First-principles data

[GGA-PBEsol] zircon-type ytterbium phosphate: enthalpy of formation = -2.8 eV per atom [experiment: formation enthalpy = -1937 kJ/mol, or -3.346 eV/atom (powder, 298 K, oxide-melt drop solution calorimetry)]
[r²SCANh] cesium silver titanium sulfide (Cs2Ag2TiS4) in P42/mcm: enthalpy of formation = -1.2 eV per atom
[HSE06, corrected for spin-orbit coupling] thallium copper tin sulfide (Tl2Cu2SnS4) in Ibam: enthalpy of formation = -0.4 eV per atom
[B3LYP] chalcopyrite copper aluminum disulfide in I-42d: enthalpy of formation = -1.1 eV per atom